1. Ta3S2 [I4/mmm]: r2SCAN+rVV10 volume 17 Å^3/atom [experiment: Ta3S2 (Aem2): volume 18.05 Å³/atom (diffraction)]